How well do first-principles methods describe C6H7NS (P-1)?

Volume
- experiment: 10.56 Å³/atom (293 K, diffraction)
- calculated, r2SCAN+rVV10: 9.85 Å³/atom